Computed values

Zr₂HfN (Cmc2₁) / r2SCAN meta-GGA / bulk elastic modulus: 139 GPa
ZnPd₃NiSr₅ (Cmc2₁) / r2SCAN meta-GGA / bulk elastic modulus: 36 GPa
MgWO4 (Cmcm) / r²SCAN+U / bulk elastic modulus: 65 GPa [experimental value: MgWO4 (wolframite, P2/c): bulk modulus 160 GPa (powder, high-pressure x-ray diffraction)]
Sr2Ag2SeSF2 (R3m) / r²SCAN+rVV10 / bulk elastic modulus: 65 GPa
ZnF₂·H₂O (Cmcm) / r2SCAN meta-GGA / bulk elastic modulus: 75 GPa
Rh₂Ru₂SrBaAs₄ (P4̄m2) / r2SCAN meta-GGA / bulk elastic modulus: 87 GPa
Al2TiO5 (P2/m) / r2SCAN meta-GGA / bulk elastic modulus: 190 GPa
Al₄CuRb₂Si₂ (I4/mmm) / r²SCAN+rVV10 / bulk elastic modulus: 30 GPa